Measurements on Si0.5Ge0.5 (diamond-type random alloy, Fd-3m) find a highest zone-centre phonon of 490 cm⁻¹ (film, 300 K, Raman scattering). According to PET-MAD-S 1.6 (machine-learned potential), SiGe in F-43m (on the lattice of SiSn) (remark: without LO-TO splitting) has an ω_max(Γ) of 318 1/cm.
According to r²SCAN, HfO8TiZr2 in Immm (remark: without LO-TO splitting) has an ω_max(Γ) of 797 1/cm.
According to PET-MAD-S 1.6 (machine-learned potential), AlLaN3Sc in P3m1 (remark: without LO-TO splitting) has an ω_max(Γ) of 636 1/cm.
At the GGA-PBE level, dhcp aluminum (strained +2.25% in shear between [1-100] and [11-20]) (remark: without LO-TO splitting) shows an ω_max(Γ) of 314 1/cm.
At the GGA-PBEsol level, orthorhombic perovskite rubidium niobate (remark: without LO-TO splitting) shows an ω_max(Γ) of 593 1/cm.
According to GGA-PBEsol, Pb6SSe3Te2 in P3m1 (remark: without LO-TO splitting) has an ω_max(Γ) of 195 1/cm.
According to GGA-PBEsol, CdCoF4 in Cmmm (keeping the MgCoF4 lattice) (remark: without LO-TO splitting) has an ω_max(Γ) of 630 1/cm.
At the GGA-PBEsol level, wolframite-type ScNbO4 in P2/c (remark: without LO-TO splitting) shows an ω_max(Γ) of 808 1/cm.
At the PET-OMat-S (machine-learned potential) level, L12 Ir3Nb (remark: without LO-TO splitting) shows an ω_max(Γ) of 160 1/cm.
At the PET-OMat-S (machine-learned potential) level, Bi2GaIn3Sb2 in Cm (remark: without LO-TO splitting) shows an ω_max(Γ) of 183 1/cm.
According to PET-OMAD-S (machine-learned potential), As5Ga8Sb3 in Cm (remark: without LO-TO splitting) has an ω_max(Γ) of 256 1/cm.
At the GGA-PBE level, alpha-sodium aluminate in R-3m ((0001) plane strained biaxially by +2.4%, remaining dimensions unchanged) (remark: without LO-TO splitting) shows an ω_max(Γ) of 620 1/cm.
At the GGA-PBE level, Ga4N3P in P-43m (remark: without LO-TO splitting) shows an ω_max(Γ) of 531 1/cm.
According to GGA-PBEsol, AsFMgZn in P3m1 (at a pressure of 4 GPa) (remark: without LO-TO splitting) has an ω_max(Γ) of 419 1/cm.
In the lab, GaAs (F-43m) shows a highest zone-centre phonon of 269.1 cm⁻¹ (polycrystal, 295 K, micro-Raman). At the PET-OMAD-S (machine-learned potential) level, zinc-blende gallium arsenide in F-43m (remark: without LO-TO splitting) shows an ω_max(Γ) of 255 1/cm.
According to PET-MAD-S 1.6 (machine-learned potential), Al2NbTi in P3m1 (remark: without LO-TO splitting) has an ω_max(Γ) of 375 1/cm.